Calculations on rhombohedral RbLi2YCl6 in R-3 (at 4 GPa) with SG4 (remark: without LO-TO splitting) yield a highest Γ-point phonon frequency of 366 cm⁻¹.

Calculations on monoclinic ZrPt3S3Se5 in Pm with r2SCAN+D3(BJ) (remark: without LO-TO splitting) yield a highest Γ-point phonon frequency of 367 cm⁻¹.

Calculations on tetragonal TaFeRh2 in P4/mmm with HSE06 (remark: doubtful; without LO-TO splitting) yield a highest Γ-point phonon frequency of 249 cm⁻¹.

Calculations on LaHgAsO in P4/nmm with HSE06 (remark: without LO-TO splitting) yield a highest Γ-point phonon frequency of 388 cm⁻¹.

Calculations on Ti2NiPd in P4mm with PET-OMat-S (machine-learned potential) (remark: without LO-TO splitting) yield a highest Γ-point phonon frequency of 252 cm⁻¹.

Calculations on rhombohedral Co2NiCu3Sn6 in R-3 (at 12 GPa) with PET-OMAD-S (machine-learned potential) (remark: without LO-TO splitting) yield a highest Γ-point phonon frequency of 303 cm⁻¹.

With r2SCAN, we obtain for monoclinic AlGa3SbAs3 in Pm (remark: without LO-TO splitting) a highest Γ-point phonon frequency of 339 cm⁻¹.

Calculations on hexagonal CaO in P6_3/mmc (+1.5% biaxial strain in the (0001) plane, other dimensions held) with PBEsol (remark: without LO-TO splitting) yield a highest Γ-point phonon frequency of 508 cm⁻¹. Experimentally, unstrained CaO (Fm-3m) has a highest zone-centre phonon of 295 cm⁻¹ (infrared dielectric response).